Computed values

1. La3CoAl3Si2(10-10) slab (space group P-62m), 18.4 Å film: LDA (remark: doubtful: it includes the strain energy of another functional's geometry) E_surf 1.2 J m-2
2. β-zinc diphosphide: LDA calculated maximum bandgap in the neighbourhood of the Fermi energy 0.679 eV, calculated E_gap (HOMO-LUMO) 0.679 eV [measured: band gap = 1.6 eV (black modification (type 2), single crystal, 2 K, from D exciton series, E perpendicular to c)]
3. Cd3Hg2ZnTe6 (space group Pm), neutral Te_i center, 24-atom cell, from the pure elements: PBEsol (remark: doubtful: the cell, or its vacuum, may be too small for this result) defect formation energy 1.3 eV
4. Ag3Al5 (space group P2/m), neutral Vac_Al center (next to 5 Ag and 7 Al), 32-atom cell, Ag-rich: HSE06 (remark: doubtful: it includes the strain energy of another functional's geometry) defect formation energy 0.8 eV
5. Au5InGe (space group P4/mmm), Sn_In center, 1 in 4: PBEsol density of states N(E) averaged over approximately E_F ± 0.4 eV 0.325 states/eV per atom
6. IrAl3 (space group P63/mmc), Ga_Ir center, 12.5% Ga: r2SCAN lattice parameter a 4.291 Å, c lattice constant 7.746 Å, avg. dopant–NN distance (11 neighbors) 2.701 Å, relative variation of the volume per atom 1.009 %
7. tin monosulfide (SnS) (space group P4/m), Te_S center (site 1 of 2), 1 in 16: r2SCAN+rVV10 calculated maximum bandgap in the neighbourhood of the Fermi energy 0.575 eV, calculated E_gap (HOMO-LUMO) 0.575 eV [measured: undoped SnS (orthorhombic layered, Pnma): band gap = 1.15 eV (80 K, optical absorption)]
8. ScInO3 (space group R3): DD-r2SCANH calculated maximum bandgap in the neighbourhood of the Fermi energy 5.698 eV, calculated E_gap (HOMO-LUMO) 5.698 eV